Within HSE06+D3, RbKLiAlAs2 (space group C2/m, monoclinic) is found to have a theoretical direct band gap of 2.66 eV, a theoretical band-gap energy (incl. SOC) of 2.53 eV, a mass per unit volume of 3.58 g/cc and an energy relative to competing phases of 3 meV per atom. Within the Bethe-Salpeter equation (on r²SCAN's bands), BaLu2O4 (space group Cmcm) (gap: HSE06) is found to have an E_b^BSE (lowest singlet exciton) of 0.461 eV and an offset above S_1 of the lowest singlet exciton that is not optically dark of 268 meV. In experiments on Pb2O3 (P21/c), the volume is 15.28 Å³/atom (diffraction). Within r²SCANh, Pb2O3 (lead sesquioxide) (space group R-3, rhombohedral) is found to have a volume per atom of 18 Å³ per atom. Within r²SCAN+U, WO2 (space group P21) is found to have a magnetic moment of 0.0 Bohr magnetons per atom. Within r²SCAN, Hf2In2N (space group P-6m2, hexagonal) is found to have a compression modulus of 112 GPa. the (110) MnNi2CdSb2 surface (space group I-42d, tetragonal) was studied in r²SCAN, where its E_surf equals 1.0 J m-2. Within r²SCAN+D4, KLa3NiPtTe3 (space group R-3m, rhombohedral) is found to have a magnetic moment of 0.0 Bohr magnetons per atom. Within r²SCAN, CsCuThSeS2 (space group Cmcm) is found to have a formation energy per atom of -1.7 eV per atom.